Ba2AlNbO6 (barium aluminum niobate) (P4/mmm) by PBE0@PBE -> calculated electronic band gap 3.08 eV
Ta (tantalum metal), (110)-cut slab, about 9 Å thick, with Ti for the outermost Ta by DFT (PBEsol) -> calculated electronic band gap 0.00 eV
monoclinic hafnium dioxide (P21/c), (001) slab, 10.3 Å film by HSE06@PBE -> calculated electronic band gap 5.56 eV; vs measured: bulk HfO2 (monoclinic, P21/c): band gap = 5.7 eV
GeS2 (germanium(IV) sulfide) (Fdd2) by HSE06@PBE -> calculated electronic band gap 3.39 eV; vs measured: GeS2 (phase not stated): band gap = 3.4 eV
Bi2Sb2TeSe5, freestanding sheet by DFT (PBE) -> calculated electronic band gap 0.63 eV
ZrTiNTe2 (R3m), freestanding sheet, 1 layer by PBE+D3(BJ) -> calculated electronic band gap 0.00 eV
In3PAsSb (Cm), (010) slab, 6.6 Å film by WC -> calculated electronic band gap 0.46 eV
tantalum tungsten nitride TaW2N3 (P-6m2) by r2SCAN+SOC -> calculated electronic band gap 0.00 eV
Bi3SbSn4O14 (R-3m) by PBE0@PBE -> calculated electronic band gap 3.97 eV
VTl2CS (P-6m2), (11-20) slab, 6.9 Å film by DFT-LDA -> calculated electronic band gap 0.00 eV
Co-Fe compound Co3Fe (Pm-3m), (111) slab, 6.0 Å film by DFT (PBE) -> calculated electronic band gap 0.00 eV
aluminum gallium nitride AlGaN2 (P3m1), (11-20) slab, 6.3 Å film by PBE0@PBE -> calculated electronic band gap 4.26 eV
ZrTiC2 (Pmmn), (010) surface, 6.8 Å film by DFT (r2SCAN) -> calculated electronic band gap 0.00 eV
hafnium zirconium titanium oxide HfZrTi2O8 (C2) by DFT (PBE) -> calculated electronic band gap 2.55 eV
LaNbO4 (I41/a), (001) surface, 11.5 Å film by vdW-DF2 -> calculated electronic band gap 3.62 eV; vs measured: bulk LaNbO4 (monoclinic fergusonite, C2/c): band gap = 4.35 eV (powder, UV-vis diffuse reflectance)
GaP (gallium(III) phosphide), (110) slab, 11.6 Å film by DFT (PBE) -> calculated electronic band gap 1.12 eV; vs measured: bulk GaP (zincblende, F-43m): band gap = 2.2 eV (300 K)
TlBiTe2 (thallium bismuth telluride), (11-20)-cut slab, about 11 Å thick, with Sc for the outermost Bi by DFT (PBEsol) -> calculated electronic band gap 0.49 eV
In2O3 (indium sesquioxide) (Pbcn), (100) slab, 8.0 Å film by vdW-DF-C09 -> calculated electronic band gap 1.21 eV; vs measured: bulk In2O3 (Ia-3): band gap = 2.8 eV (indirect)
CsGaTeS (Cc) by hybrid DFT (HSE06) -> calculated electronic band gap 3.15 eV
SnMg2SiN4 (I-4), (100) slab, 7.1 Å film by DFT (PBE) -> calculated electronic band gap 0.00 eV
α-cristobalite SiO2 (P41212), (100) surface, 7.6 Å film by hybrid DFT (HSE06) -> calculated electronic band gap 7.58 eV; vs measured: bulk SiO2 (phase not stated): band gap = 9.0 eV (indirect)
Mo-Cr compound Mo2Cr (I4/mmm), (110) slab, 4.3 Å film by DFT (PBE) (remark: doubtful) -> calculated electronic band gap 0.00 eV
Cd5S4Se (R3m), (11-20) surface, 8.5 Å film by HSE06@PBE -> calculated electronic band gap 2.39 eV
cesium tin lead bromide Cs4Sn3PbBr12 (Im-3m) by HSE06@PBE -> calculated electronic band gap 1.16 eV